{"compound": "ScCu2", "space_group": "I4/mmm", "system": "r2SCAN structure", "method": "DFT-HSE06", "average carrier speed at the Fermi level [×10⁵ m/s]": 7.57}
{"compound": "amorphous phase of In-Ga-Zn-O with 1:1:2 cation stoichiometry", "system": "In atom (neighbours O at 2.07, 2.09, 2.14, 2.19 and 2.24 Å; nearest metal In at 3.04 Å), defect-free, quenched sample 3", "method": "LAK ΔSCF on r²SCAN geometries", "remark": "not checked against measurements; a learned potential made the glass", "In 3d XPS binding energy shift vs. the mean over In atoms in the defect-free film [eV]": 0.15}
{"compound": "reduced-density amorphous InGaZnO₄ (ρ = 5.53 g cm⁻³)", "system": "O atom (neighbours Ga at 1.81 Å (which has 4 O), Ga at 1.83 Å (4 O); 2.63 Å from the defect) at an O vacancy holding one H (charge +1; as H on metal; the missing O was bonded to 1 In, 2 Ga and 1 Zn; nearest metals Ga at 1.7 Å, In at 2.5 Å, Ga at 2.6 Å, Zn at 2.7 Å and Ga at 3.4 Å)", "method": "DFT-r2SCAN", "remark": "not checked against measurements; a learned potential made the glass; without the cell's charged background, about 0.2 eV higher per unit of positive charge; with the core hole its sign may differ", "initial-state O 1s core-level shift (CLS) from the mean O binding energy in the defect-free film [eV]": -0.63, "initial-state O 1s core-level shift (CLS) from the same atom's binding energy in the pristine structure [eV]": -0.62}
{"compound": "amorphous phase of In-Ga-Zn-O with 1:3:2 cation stoichiometry", "system": "O atom (neighbours Ga at 1.89 Å (which has 3 O), Zn at 1.98 Å (4 O), Zn at 2.06 Å (5 O), Zn at 2.08 Å (5 O); 2.72 Å from the defect) at an O vacancy (charge 0; the missing O was bonded to 3 Ga; nearest metals Ga at 1.4 Å, Ga at 1.6 Å, Ga at 3.3 Å, Zn at 3.3 Å and Zn at 3.3 Å)", "method": "HSE06 ΔSCF on r²SCAN geometries", "remark": "not checked against measurements; a learned potential made the glass", "O 1s XPS binding energy shift vs. the mean over O atoms in the defect-free film [eV]": -0.50}
{"compound": "gaseous guan", "system": "name: the neutral radical of the N,N'-diisopropyl-2-dimethylamidoguanidinato ligand", "method": "binary-encounter-Bethe (BEB) theory on Hartree-Fock orbitals with an ωB97M-V threshold", "remark": "not checked against measurements", "incident electron energy at maximum ionization cross section [eV]": 79}
{"compound": "cyclo[C(CCH)CCHCHCH]* + * → cyclo[C(CC)CCHCHCH]* + H* on IrAl(110) (Al/Ir-terminated)", "method": "RPBE//rev-vdW-DF2", "remark": "not checked against measurements", "energy of reaction with all species adsorbed separately [eV]": 0.51}
{"compound": "Cu", "space_group": "Fm3̄m", "system": "cleavage fracture on (311) planes, cut between atomic planes 1.08 Å apart", "method": "RPBE on rescaled r²SCAN geometries", "remark": "not checked against measurements", "Griffith work of fracture after relaxation in a 1×1 in-plane cell (both fracture surfaces together) [J/m2]": 2.64, "rigid decohesion energy (sum over both surfaces, no relaxation) [J/m2]": 2.72, "σ_max of the rigid traction–separation curve (estimated at the r²SCAN peak position) [GPa]": 17.7}
{"compound": "gaseous SnF3I", "system": "name: trifluoroiodotin", "method": "ωB97M-V without VV10//ωB97X-D3(BJ)", "remark": "not checked against measurements", "isotropic static electronic polarizability [Å^3]": 10.1}
{"compound": "Be-doped rock-salt MgO (4 Be replacing Mg in 16 formula units)", "system": "one quasi-random cell, (001) film at -2% biaxial strain, space group P1", "method": "DFT-PBEsol", "remark": "not checked against measurements", "minimum Γ-point optical phonon wavenumber (32-atom cell, without LO/TO splitting) [cm^-1]": 168, "highest Γ-point optical phonon frequency (32-atom cell, without LO-TO splitting) [cm^-1]": 969}
{"compound": "gas-phase ligand exchange Pt(MeCp)(CH3)3 + BCl3 → Pt(MeCp)(CH3)2Cl + BCl2CH3", "method": "ωB97X-D3(BJ)", "ΔS_r(T = 298 K, P = 1 bar) [J/(mol K)]": 6.1, "ZPE correction to ΔH_rxn [kJ mol⁻¹]": 1.2}
{"compound": "CH₂CHC(ads) → CHCHC(ads) + H(ads) on HfSi(210) (Si termination, b < c < a setting)", "method": "rev-vdW-DF2", "remark": "this method missed its lab check", "activation energy from the adsorbed reactant [eV]": 1.02}
{"compound": "transition state for gas-phase ligand exchange between Rh(CH₂CHCH₂)₃ and SiCl₄ to give Rh(CH₂CHCH₂)₂Cl and SiCl₃CH₂CHCH₂", "system": "singlet path", "method": "ωB97X-D3(BJ)", "r(Si–C) for the bond being formed [Å]": 2.63, "forming-bond Si-C Mayer BO": 0.32}
{"compound": "cubic diamond (C)", "system": "K interstitial, in the lowest form on its migration path", "method": "DD-r²SCAN", "remark": "the same calculation in r2SCAN missed its lab check", "lowest diagonal component of the elastic dipole tensor in its principal axes, for charge state +1 and a Fermi level at the valence band edge (positive if it swells the crystal) [eV]": 18.6, "intermediate principal value of the elastic dipole tensor (positive = expansive) for charge state +1, Fermi level at the VBM [eV]": 18.6, "maximum principal elastic dipole, charge +1, E_F − E_VBM = 0 (positive for expansion) [eV]": 122.4}
{"compound": "step in which adsorbed MoF₆ and adsorbed H react to give adsorbed MoF₅ and adsorbed HF on Mo(111)", "method": "harmonic transition-state theory on rev-vdW-DF2", "remark": "this method missed its lab check on barriers; only an estimate, as no saddle converged; further bonds break past the saddle", "log10 of the forward rate constant in site⁻¹ s⁻¹ at 200 °C and unit coverages": 8.2, "log10 of the forward rate constant in site⁻¹ s⁻¹ at 300 °C and unit coverages": 8.7, "log10 of the forward rate constant in site⁻¹ s⁻¹ at 400 °C and unit coverages": 9.1, "log10 of the reverse reaction rate per site in s⁻¹ at unit coverages and 300 °C": 3.5}
{"compound": "Al(CH₃)ClI* dissociation to Al(CH₃)Cl* + I* on the (110) face of the γ phase of TiAl, Al-terminated", "method": "RPBE//rev-vdW-DF2", "activation energy from the adsorbed reactant [eV]": 0.04, "apparent activation energy relative to the gas-phase reactant [eV]": -0.95}
{"compound": "wurtzite AlN", "space_group": "P63mc", "system": "Mo on Al's site, in its lowest form at each charge", "method": "DFT-r2SCAN", "remark": "the spin is unsure; not checked against measurements", "defect relaxation volume for q = 0 [Å^3]": 5.6, "slope of the defect formation energy versus biaxial strain in the (001) plane (tensile positive) for charge state 0 [meV/%]": -192, "dE_f/dε for uniaxial stress ∥ [100] (ε > 0 in tension, q = 0, min. over orientations) [meV/%]": -82, "strain sensitivity of the defect formation energy under [100] uniaxial tensile stress, signed maximum over orientations (q = 0) [meV/%]": -62}
{"compound": "B₂Ta", "space_group": "P6/mmm", "method": "PBEsol on r²SCAN geometries", "formation energy [eV/atom]": -0.71, "expt.": "formation enthalpy -188.7 kJ/mol (298 K, fluorine bomb calorimetry)"}
{"compound": "amorphous-phase Si₂N₂O", "system": "reaction Si-O + NH3 → Si-NH2 + H-O of one molecule with one Si-O bond, at one 1.67 Å bond picked for a low product, with the attacked Si bonded to 2 O and 2 N, and the leaving O to 2 Si at an angle of 89° to the bond", "method": "r²SCAN+rVV10", "remark": "a learned potential made the glass; other bonds change too", "ΔZPE of reaction (vs. free molecule + bare glass) [eV]": 0.15}
{"compound": "SiH₃Cl on the bare NiAl(110) surface", "system": "coverage 1.08 per nm², intact", "method": "r²SCAN+rVV10", "remark": "partly dissociated, with a bond stretched by over 18%; at best metastable, as a reacted form is lower in r2SCAN+rVV10", "deformation energy of the substrate [eV]": 0.48, "adsorbate contribution to the deformation energy [eV]": 2.18, "interaction energy (E_int) of the distorted fragments, adsorbate and surface [eV]": -3.97, "E_c^nl contribution to E_ads [eV]": -0.30, "ΔE_ZPE on adsorption [eV]": -0.04, "highest harmonic wavenumber of the adsorbate [cm^-1]": 2205}
{"compound": "Al(111) (clean surface)", "system": "Cl atom (in ClMoO2; bonded to Mo) of the adsorbed product of the step MoO2Cl2 → MoO2Cl* + Cl*, coverage 0.91 per nm²", "method": "RPBE ΔSCF on r²SCAN+rVV10 geometries", "remark": "its lab check passed, but had no case like this; not fully relaxed in its magnetic state; the product may have lower forms", "Cl 2p3/2 core-level binding energy (CLBE, Fermi-level reference, aligned to one measured peak) [eV]": 198.12}
{"compound": "Si–Si bond oxidation in SiH₂(OH)-SiH₃ (Si cluster model) by aqueous HO₂⁻", "system": "3 further explicit waters, etchant at 1 mol/L, multistep oxidation", "method": "B3LYP-D4/C-PCM", "remark": "this method missed its lab check", "Gibbs energy change at 25 °C on going from the structure at the foot of the ωB97M-V barrier to the one at its top [kJ mol⁻¹]": 35.6}
{"compound": "hydroxylated rutile SnO₂(110) with 4.7 on-top OH and 4.7 bridging OH per square nanometre", "system": "reaction O-H* + HfCl4 → O-HfCl3* + HCl (first ligand exchange), 1.29 nm² cell", "method": "r²SCAN+rVV10", "remark": "sensitive to the slab's thickness", "Bader charge of reacting O (TS) [e]": -1.29, "Bader charge of reacting H (TS) [e]": 0.58, "Bader charge of reacting Hf (TS) [e]": 2.56, "Bader charge of reacting Cl (TS) [e]": -0.70}
{"compound": "Mo at the coincidence interface of Rh(111) with β-Si3N4(0001)", "system": "one solute atom per 1.56 nm², matched at 25:3 surface cells, rotated by 30°, Si3N4 strained by 2% and 2%", "method": "DFT-PBEsol", "remark": "the same calculation in r2SCAN missed its lab check; an idealized interface, with no sites tried inside the Si3N4", "Rice-Wang change in work of separation per solute atom, solute on the Rh fracture surface (negative if embrittling) [eV]": -0.12}
{"compound": "pristine amorphous Al₂O₃ surface", "system": "reaction Al* + 3 HCl(g) + pyridine(g) → Al vacancy holding 3 H + AlCl3(py)(g) (py = pyridine) at a top Al atom (originally bonded to 3 O), 1.11 nm² cell", "method": "RPBE//r²SCAN+rVV10", "remark": "not checked against measurements; one patch of a glass that a learned potential made", "ΔE_rxn per atom removed (overall reaction) [eV]": -3.15}
{"compound": "HfSiO4", "space_group": "I41/amd", "system": "F on O's site next to interstitial H, in its lowest form at each charge", "method": "DFT-HSE06", "remark": "not checked against measurements", "lowest eigenvalue of the elastic dipole tensor in charge state 0 (positive for lattice expansion) [eV]": -1.1, "P_2 (q = 0), elastic dipole tensor eigenvalue with P_1 ≤ P_2 ≤ P_3 (positive for expansion) [eV]": 2.6, "largest principal value of the elastic dipole tensor in charge state 0 (positive for lattice expansion) [eV]": 10.9}
{"compound": "3R-stacked bilayer MoSe₂ (AbA BcB)", "system": "at -4% biaxial strain, sites lettered from the bottom, anions in capitals", "method": "HSE06 on r²SCAN+rVV10 geometries", "remark": "not checked against measurements", "valence band splitting at the K point (top two bands) [meV]": 37, "atom-averaged electrostatic potential of the upper layer minus that of the lower layer [mV]": -31.3}
{"compound": "slab model of the antipolar orthorhombic Pbca ZrO₂ (201) surface (free-standing, 8 cation layers)", "system": "indexed on a 10.1 × 5.3 × 5.1 Å cell, with 3 H2O taken up on each face per 75 Å² cell", "method": "r²SCAN+rVV10", "remark": "not checked against measurements", "tensile (+) or compressive (−) surface stress along the cell's 5.26 Å axis [N/m]": -0.65, "in-plane surface stress normal to the 5.26 Å lattice vector (positive = tensile) [N/m]": 2.14, "absolute value of the shear surface stress τ_xy with x parallel to the 5.26 Å lattice vector [N/m]": 0.00}
{"compound": "amorphous InGa₃Zn₂O₈ with an amorphous HfO₂ overlayer", "system": "O vacancy (charge 0; 4.1 Å into the amorphous InGa3Zn2O8 from the interface; nearest its centre are In at 1.8 Å, In at 1.9 Å and O at 2.4 Å) in a stack", "method": "PBEsol on HSE06 geometries", "remark": "atoms' shifts narrowly missed their lab check; one small model of the interface; includes a wider rearrangement of the stack", "defect-induced ΔE_B(O 1s) (initial state, one atom 2.9 Å from the defect center, highest of 3 distinct values there) [eV]": 0.13, "initial-state contribution to the defect-induced O 1s binding-energy shift ΔE_B of an individual atom 3.1 Å from the defect center (algebraically lower of 2 distinct shifts at that distance) [eV]": -0.31, "defect-induced O 1s BE shift without final-state effects (one atom 3.1 Å from the defect center, higher signed value of the 2 site types there) [eV]": 0.02, "initial-state Zn 2p BE with the defect minus that without it, for one atom 3.2 Å from the defect center [eV]": 0.00, "initial-state O 1s BE with the defect minus that without it, for one atom 3.2 Å from the defect center [eV]": -0.04, "initial-state Ga 2p BE with the defect minus that without it, for one atom 3.3 Å from the defect center [eV]": -0.05}
{"compound": "wurtzite GaN alloyed with Ca and Ge at 25% and 25% of the cation sites, respectively", "system": "stress-free, one quasi-random Ga24Ca12Ge12N48 cell", "method": "r²SCAN+rVV10", "mean BEC of N perpendicular to c [e]": -2.69, "mean Z*_33 of N (3 ∥ c) [e]": -2.76}
{"compound": "F-covered Si₀.₅Ge₀.₅(100) surface (2×1, 1 F on each dimer atom)", "system": "etch step (*GeF)(*Si)2SiF + HF(g) → (*Si)2SiF2 + *GeHF (HF breaking the Si-Ge dimer bond), at the Si that starts bonded to F at 1.60, Si at 2.35, Si at 2.36 and Ge at 2.47 Å, whose 2.47 Å bond breaks, 1.22 nm² cell", "method": "r²SCAN+rVV10", "remark": "one random arrangement of the alloy", "Si-F distance at the transition state (a bond that the reaction forms) [Å]": 1.91, "Ge-H distance at the transition state (a bond that the reaction forms) [Å]": 2.16, "scissile F–H bond length in the transition structure [Å]": 1.00, "scissile Si–Ge bond length in the transition structure [Å]": 3.06, "TS imag. freq. (lower limit) [cm^-1]": 319}
{"compound": "added Tl atom in a-SiO₂", "system": "charge 0, mean over cells' lowest sites", "method": "DFT-r2SCAN", "remark": "this method missed its lab check; a learned potential made the glass", "minimum interatomic distance to Tl [Å]": 3.12}
{"compound": "midway position of the rigid shift by 1/6[112̄] across (111) in a random face-centred cubic Ag₀.₇₅Pd₀.₂₅ alloy", "system": "without segregation", "method": "DFT-r2SCAN", "remark": "rough", "fault-normal expansion [Å]": 0.06}